First-principles data

## Sr<sub>2</sub>Cu<sub>2</sub>HgO<sub>2</sub>Se<sub>2</sub> (I4/mmm)
LDA results
atomic volume: 17.5 A^3/atom

## InGa2N2Sb (P3m1)
r2SCAN+rVV10 results
atomic volume: 18.3 A^3/atom

## LaAlOSe<sub>2</sub> (P4/nmm)
MACE-MPA-0 (machine-learned potential) results
atomic volume: 21.2 A^3/atom

## Au<sub>3</sub>NbS<sub>3</sub>Se (R3m)
PET-OMat-S (machine-learned potential) results
atomic volume: 27.4 A^3/atom

## C<sub>22</sub>H<sub>12</sub>N<sub>2</sub>O<sub>2</sub>S (P-1), at 3 GPa
r2SCAN+D3(BJ) results
atomic volume: 8.6 A^3/atom
expt.: C22H12N2O2S (P-1) at ambient pressure: volume = 10.21 Å³/atom (173 K, diffraction)

## Mg<sub>3</sub>PN<sub>3</sub> (P6<sub>3</sub>/mmc)
PET-OMat-S (machine-learned potential) results
atomic volume: 13.5 A^3/atom

## AlSnO<sub>3</sub> (P-31m)
r2SCAN+D3(BJ) results
atomic volume: 13.7 A^3/atom

## HfZrSe<sub>10</sub> (Amm2), -3.6% biaxial strain in the (001) plane
PET-OMat-S+D3(BJ) (machine-learned potential) results
atomic volume: 23.8 A^3/atom

## KVSe2 (P63/mmc)
PBEsol results
atomic volume: 20.7 A^3/atom

## Pb<sub>3</sub>SnS<sub>4</sub> (Cmmm), at 6 GPa
PET-OMat-S (machine-learned potential) results
atomic volume: 24.1 A^3/atom

## W<sub>3</sub>MoN<sub>4</sub> (Fdd2)
r²SCAN results
atomic volume: 10.2 A^3/atom

## Ti<sub>3</sub>Mo<sub>2</sub>Cu (P4/mmm)
HISS results
atomic volume: 15.3 A^3/atom

## K2MnF5 (P4/mmm)
PET-OMat-S (machine-learned potential) results
remark: not the ground state
atomic volume: 18.3 A^3/atom

## Ce<sub>2</sub>AgAuSi<sub>2</sub> (P3m1)
r²SCAN results
atomic volume: 22.5 A^3/atom

## C<sub>10</sub>H<sub>2</sub>Cl<sub>2</sub>O<sub>2</sub>S<sub>2</sub> (P2<sub>1</sub>/c), at 6 GPa
r2SCAN+D3(BJ) results
atomic volume: 11.2 A^3/atom
expt.: C10H2Cl2O2S2 (P21/c) at ambient pressure: volume = 14.55 Å³/atom (100 K, diffraction)

## LuVNO (P4/mmm), +4.5% biaxial strain in the (001) plane
PET-OMat-S (machine-learned potential) results
atomic volume: 13.1 A^3/atom